formula, space group, system, method, remark, result, experiment
Li3AgH8N4, I-4, -3% biaxial strain in the (001) plane, revTPSS, doubtful, hole mass (harmonic mean over directions) 2.551 m_e, -
hexagonal diamond Si, P63/mmc, +3.6% biaxial strain in the (0001) plane, LDA, without LO-TO splitting, top optical phonon 491 cm-1, "unstrained Si (4-layer polytype, P63/mmc): highest zone-centre phonon 516 cm⁻¹ (powder, Raman at room temperature)"